Ti2WNbO8 (Cmmm), neutral vacant O site (Vac_O) (next to 2 Ti and 1 W), periodic cell with 24 atoms
functional: PBE
density of states within about 0.4 eV of the Fermi energy: 0.464 states/eV per atom

AlCu5 (C2/m)
functional: EAM (force field)
frequency of the lowest Γ-point optical mode (negative values denote imaginary frequencies): 93.65 1/cm

wurtzite CdO
functional: PBE+D3(BJ)
remark: doubtful: it includes the strain energy of another functional's geometry
heat of formation: -1.04 eV/atom
experiment: CdO (monteponite, Fm-3m): formation enthalpy = -1.338 eV/atom

MoWSSe3 (P3m1), neutral interstitial Mo (Mo_i), 24 atoms per supercell, pure elements as reference
functional: r2SCAN
remark: doubtful: it includes the strain energy of another functional's geometry
E_form: 4.42 eV

2H-WSSe
functional: PBE+D3(BJ)
heat of formation: -0.75 eV/atom

MoWLi12N8 (P-4m2), neutral vacant N site (Vac_N) (next to 6 Li and 1 Mo), 44 atoms per supercell, pure elements as reference
functional: WC
remark: doubtful: it includes the strain energy of another functional's geometry
E_form: 4.19 eV

TaHfSe4, 2D sheet
functional: PBE
lattice constant a: 3.621 Å
lattice constant b: 6.298 Å
average nearest-neighbor distance: 2.630 Å
z_max − z_min of the atomic positions: 3.257 Å
mean separation ⟨d⟩ between hafnium and its 6 closest neighbors: 2.673 Å

AlTaO4 (I41md), (110) surface, 6.9 Å film
functional: r2SCAN
E_vac − E_VBM: 8.29 eV

ordered Ge0.2Si0.8 (R3m), neutral Si-on-Ge antisite (Si_Ge) (site 2 of 2), 40-atom simulation cell, Si-rich chemical potentials
functional: LDA
remark: doubtful: it includes the strain energy of another functional's geometry
E_form: 0.07 eV

NbTaLi2O6 (R-3)
functional: HSE06@PBE
calculated VBM–CBM gap: 4.83 eV

Ti3O2 (R-3c)
functional: PBEsol
volume: 10.9 A^3/atom

HgZn3S4 (Cm), (010) surface, 3.9 Å film
functional: PBEsol+D3(BJ)
E_vac − E_CBM: 3.17 eV

RuCu2Al6 (P-3m1)
functional: PET-MAD-S 1.6 (machine-learned potential)
bulk modulus K: 105 GPa

TiSnS4 (C2/m)
functional: r2SCAN+rVV10
density of states within about 0.2 eV of the Fermi energy: 0.113 states/eV per atom

BiBaNa(10-10) surface (P-62m), slab thickness = 14.8 Å
functional: PBEsol
E_vac − E_VBM: 2.75 eV

Si7CGe6 (P1)
functional: PBEsol
density of states within about 0.4 eV of the Fermi energy: 0.073 states/eV per atom

cubic AlSb(110) surface, slab thickness = 13.1 Å
functional: PBEsol
E_vac − E_VBM: 4.86 eV
experiment: ionisation energy = 5.22 eV ((110) face)

monoclinic HfO2 (P2_1/c), neutral vacant Hf site (Vac_Hf), 24-atom simulation cell, Hf-rich chemical potentials
functional: MACE-MPA-0 (machine-learned potential)
E_form: 16.00 eV

Co4NbTi (F-43m), neutral vacant Co site (Vac_Co), periodic cell with 24 atoms
functional: LDA
mean outward displacement of first-shell atoms from the defect site: -0.055 Å
largest atomic shift in the host crystal: 0.133 Å

Ru3Ta (Pm-3m)
functional: PET-OMAD-S (machine-learned potential)
volume: 14.3 A^3/atom

NiMgTe4(001) surface (P2_1/c), slab thickness = 6.7 Å
functional: PBEsol
density of states within about 0.2 eV of the Fermi energy: 0.350 states/eV per atom

GeSb2Se4 (R3m), 2D sheet, 1L nanosheet
functional: LDA
remark: doubtful
E_vac − E_VBM: 5.02 eV

NbTa2Si6(001) surface (C222), slab thickness = 13.2 Å
functional: PBEsol
remark: doubtful: it includes the strain energy of another functional's geometry
surface formation energy: 2.66 J m⁻²

C-type La2O3, Ti atom occupying a La lattice site (Ti_La) (site 2 of 2), on 1 of 16 sublattice sites
functional: PBE
cell spin magnetic moment: 1 μB
maximum atom-resolved spin moment: 0.771 μB

rhombohedral Sb, neutral N at an interstitial site (N_i), 32 atoms per supercell, pure elements as reference
functional: vdW-DF-C09
remark: doubtful: it includes the strain energy of another functional's geometry
E_form: 1.95 eV

chalcopyrite-type InCuTe2(110) surface, slab thickness = 4.3 Å
functional: LDA
E_vac − E_CBM: 4.08 eV

Ga2AlP2Sb (P3m1), (11-20) surface, 4.1 Å film
functional: PET-MAD-S 1.6 (machine-learned potential)
surface formation energy: 0.57 J m⁻²

Au5Sr (P6/mmm), Cs atom occupying a Sr lattice site (Cs_Sr), 25% Cs-doped
functional: AM05
density of states within about 0.4 eV of the Fermi energy: 0.349 states/eV per atom

BAlNP(11-20) surface (R3m), slab thickness = 4.7 Å
functional: PET-MAD-S 1.6 (machine-learned potential)
surface formation energy: 1.62 J m⁻²

ordered InTe0.5S0.5, 2D sheet
functional: PBEsol
lattice constant a: 4.063 Å
average nearest-neighbor distance: 2.676 Å
z_max − z_min of the atomic positions: 5.337 Å
mean separation ⟨d⟩ between sulfur and its 3 closest neighbors: 2.573 Å

PdPtSi2 (P2_1/m)
functional: PET-OMat-S (machine-learned potential)
frequency of the lowest Γ-point optical mode (negative values denote imaginary frequencies): 45.11 1/cm

InI(001) surface (Cmcm), slab thickness = 14.1 Å
functional: PBEsol
E_vac − E_VBM: 5.12 eV